| Formula | Space group | Case | Functional | Remark | Result | measured |
|---|---|---|---|---|---|---|
| tetragonal ordered CdS0.5Se0.5 | P-4m2 | (001) in-plane biaxial strain of -2.4% | DFT (PBEsol) | - | a-axis lattice constant 4.113 Å; lattice parameter c 6.165 Å; density ρ 5.346 g/cc; mean NN distance 2.549 Å; shortest center-to-vertex distance in the Cd coordination polyhedron 2.528 Å; longest Cd bond length in the first coordination shell 2.614 Å | - |
| tetragonal AgTi | P4/nmm | lattice parameters set to TiCd values | DFT (PBE) | - | mean density of states in a window of roughly ±0.2 eV centred on E_F 0.849 states/eV per atom | - |
| trigonal NbHfN | P3m1 | - | DFT (PBEsol) | - | wavenumber of the lowest-lying optical phonon at the Brillouin zone centre (negative if imaginary) 128.3 cm⁻¹; ρ_ab (phonon-limited, 300 K) 39.07 μΩ cm; c-axis electron-phonon resistivity at 300 K 26.28 μΩ cm; e-ph coupling constant 0.217; mean free path of electrons at 300 K 10.19 nm | - |
| hexagonal Ga2Hf | P6/mmm | - | DFT-LDA | - | mean density of states in a window of roughly ±0.2 eV centred on E_F 0.379 states/eV per atom; average electron speed at the Fermi level 5.940 10⁵ m/s | - |
| NaCl-type lithium hydride | - | at 20 GPa | DFT-LDA | - | G_VRH 83.46 GPa; isotropic Young's modulus in the Voigt–Reuss–Hill (VRH) scheme 196.2 GPa; C11 246.3 GPa; C12 27.88 GPa; C44 69.65 GPa | LiH (B1, Fm-3m) at ambient pressure: C12 14.93 GPa (single crystal, 298 K); LiH (Fm-3m) at ambient pressure: shear modulus 35.6 GPa (powder, ultrasonic pulse-echo), Young's modulus 77.6 GPa (powder, ultrasonic pulse-echo), C44 46.04 GPa (single crystal, 298 K, natural Li isotopes, adiabatic); LiH (NaCl type, Fm-3m) at ambient pressure: C11 67.5 GPa (single crystal, 298 K, 7Li isotope, ultrasonic) |
| rhombohedral potassium lanthanum sulfide | R-3m | - | DFT (PBEsol) | - | wavenumber of the lowest-lying optical phonon at the Brillouin zone centre (negative if imaginary) 94.92 cm⁻¹; orientation-averaged phonon thermal conductivity at 300 K 3.620 W/m-K; lattice thermal conductivity κ_⊥ (normal to c) at 300 K 4.497 W/m-K; lattice thermal conductivity in the c direction at 300 K 1.867 W/m-K; isotopically pure lattice thermal conductivity κ_pure at 300 K, averaged over x, y and z 3.639 W/m-K | - |
| aluminum antimonide | - | [110] axis strained uniaxially by -1.5% | GW (G0W0@PBE) | - | calculated band gap 1.6 eV | unstrained AlSb (F-43m): band gap 1.63 eV (300 K, bulk) |
| trigonal GaIn2P3 | P-3m1 | - | DFT (PBEsol) | - | density ρ 5.707 g/cc; mean NN distance 2.641 Å; a-axis lattice constant 3.782 Å; lattice parameter c 9.216 Å; mean bond length between the P site and its 6 nearest neighbours 2.671 Å | - |
| tetragonal Al5Pt | P4/mmm | - | DFT (PBEsol) | - | cell volume per atom 16 A^3/atom | - |
| B2 RuZr | Pm-3m | - | WC | doubtful | average electron speed at the Fermi level 6.232 10⁵ m/s | - |
| B2 RhMg | - | - | DFT (PBEsol) | - | cell volume per atom 15 A^3/atom | volume 14.88 Å³/atom (diffraction) |
| elpasolite InNaRb2F6 | - | - | DFT (PBEsol) | - | G_VRH 22.89 GPa; isotropic Young's modulus in the Voigt–Reuss–Hill (VRH) scheme 58.11 GPa; C11 81.30 GPa; C12 22.26 GPa; C44 19.30 GPa | - |
| hexagonal ReB2 | P63/mmc | -0.5% uniaxial strain along [0001] | DFT (PBEsol) | - | a-axis lattice constant 2.894 Å; lattice parameter c 7.412 Å; density ρ 12.84 g/cc; mean NN distance 1.949 Å; shortest center-to-vertex distance in the B coordination polyhedron 1.818 Å; longest B bond length in the first coordination shell 1.818 Å | unstrained ReB2 (hexagonal, P63/mmc): a = 2.9, c = 7.478 Å (powder), density 12.68 g/cm³ (theoretical density) |
| tetragonal B2AsSb | P-4m2 | (100) in-plane biaxial strain of +3% | rev-vdW-DF2 | - | cell volume per atom 17 A^3/atom | - |
| full-Heusler SnNi2Ti | - | at 8 GPa | DFT (PBEsol) | - | C44 94.99 GPa; Poisson's ratio (Hill) 0.389 | - |
| rhombohedral InNaSe2 | R-3m | - | DFT (PBEsol) | - | C33 61.05 GPa; C44 22.72 GPa; Poisson's ratio (Hill) 0.250; longitudinal acoustic velocity (polycrystalline average) 3.829 km s⁻¹; S-wave velocity of the polycrystalline material 2.210 km s⁻¹; elastic Debye temperature θ_D 253.9 K | - |
| WC-type molybdenum phosphide | - | - | PET-OMAD-S (machine-learned potential) | - | G_VRH 111.8 GPa; isotropic Young's modulus in the Voigt–Reuss–Hill (VRH) scheme 286.5 GPa; C11 301.5 GPa; C12 126.4 GPa; C13 185.7 GPa; C33 427.4 GPa | - |
| trigonal SnGaBaH | P3m1 | - | DFT-LDA | - | calculated smallest valence-to-conduction band gap at the same k-point 0.201 eV | - |
| CdIrSi3 | I4mm | - | DFT (PBEsol) | - | density ρ 7.974 g/cc; mean NN distance 2.509 Å; a-axis lattice constant 3.863 Å; lattice parameter c 10.86 Å; mean bond length between the Cd site and its 17 nearest neighbours 3.206 Å | - |
| hexagonal lithium peroxide | P6_3/mmc | (11-20) in-plane biaxial strain of -1.5% | DFT (PBEsol) | - | wavenumber of the lowest-lying optical phonon at the Brillouin zone centre (negative if imaginary) 139.6 cm⁻¹ | - |
| TiTaRe2 | P4mm | - | DFT (PBEsol) | without LO-TO splitting | top zone-centre optical mode 307 cm⁻¹ | - |
| rhombohedral NbRuCN | R3m | - | DFT (PBEsol) | doubtful: the gap is so narrow that the bands may be crossed or inverted | calculated smallest valence-to-conduction band gap at the same k-point 0.340 eV | - |
| tetragonal Cu2AlTi | P4mm | - | MACE-MPA-0 (machine-learned potential) | - | E_f -0.2 eV per atom | - |
| bcc vanadium | - | - | MS2 | - | mean density of states in a window of roughly ±0.2 eV centred on E_F 1.756 states/eV per atom; average electron speed at the Fermi level 3.995 10⁵ m/s; G_VRH 29.63 GPa; isotropic Young's modulus in the Voigt–Reuss–Hill (VRH) scheme 85.02 GPa; C11 296.9 GPa; C12 176.1 GPa | shear modulus 46.7 GPa (A2), Young's modulus 131 GPa (bcc, average modulus), C11 228.7 GPa (cubic, single crystal, 300 K), C12 118.7 GPa (single crystal, 298 K, adiabatic) |
| B1 magnesium sulphide | - | at 5 GPa | DFT (PBE) | - | directionally averaged hole effective mass (harmonic mean) 0.507 mₑ | - |
| CuPt-ordered Ga0.5Al0.5As | R3m | - | PET-OMAD-S+D3(BJ) (machine-learned potential) | - | cell volume per atom 22 A^3/atom | - |
| cubic Mo2WTa | Fm-3m | - | DFT (PBEsol) | without LO-TO splitting | top zone-centre optical mode 236 cm⁻¹ | - |
| hexagonal MoSb | P-6m2 | - | DFT (PBE) | - | wavenumber of the lowest-lying optical phonon at the Brillouin zone centre (negative if imaginary) 227.3 cm⁻¹ | - |
| cubic B4PN3 | P-43m | - | GFN1-xTB (tight binding) | - | cell volume per atom 7 A^3/atom | - |
| cubic ordered K0.75Li1.25S | P-43m | - | DFT (PBEsol) | - | Γ-point frequency of the computational cell's topmost phonon branch 334.2 cm⁻¹ | - |
| hexagonal KAs4O6I | P6/mmm | - | MS2 | - | cell volume per atom 19 A^3/atom | volume 18.35 Å³/atom (diffraction) |
| tetragonal rubidium | I4/mmm | - | AM05 | - | energy relative to bcc 0.00 meV atom⁻¹ | - |